Calculated properties

* AgCN (P6mm): HSE06+D3 volume 20.1 Å³ per atom
* CsMg4SbAs2 (P4/mmm), +2% biaxial strain in the (100) plane: DFT-PBEsol volume 29.1 Å³ per atom
* orthorhombic CO2 (Pbcn, No. 60): MACE-MPA-0+D3(BJ) (machine-learned potential) volume 17.5 Å³ per atom [experiment: CO2 (Pa-3): volume 14.82 Å³/atom (150 K, diffraction)]
* rhombohedral KInF3 (R3, No. 146): DFT (LDA) volume 17.5 Å³ per atom
* orthorhombic YbFeO3 (Pnma): DFT-PBEsol volume 10.2 Å³ per atom [experiment: volume 11.01 Å³/atom (diffraction)]
* monoclinic Ca5MnSe6 (C2/m, No. 12): DFT-PBEsol volume 24.3 Å³ per atom
* tetragonal ordered Sn0.2Si0.8 (I-4m2, No. 119), +2% biaxial strain parallel to (001): DFT-PBEsol volume 23.1 Å³ per atom
* orthorhombic CoAgInBi (Pmn21, No. 31): DFT-PBEsol volume 19.8 Å³ per atom
* orthorhombic Ca3NbN3 (Cmcm, No. 63): PET-OMat-S (machine-learned potential) volume 17.3 Å³ per atom
* demicheleite-(Br) (BiSBr), +3.6% biaxial strain parallel to (010): PET-MAD-S 1.6+D3(BJ) (machine-learned potential) volume 29.1 Å³ per atom [experiment: unstrained BiSBr (Pnma): volume 26.00 Å³/atom (diffraction)]
* orthorhombic CeAuOS (Cmme, No. 67): DFT-PBEsol volume 17.5 Å³ per atom
* orthorhombic Ir7Pt (Fmm2, No. 42), uniaxial strain ∥ [001]: +3%: GFN1-xTB (tight binding) volume 16.0 Å³ per atom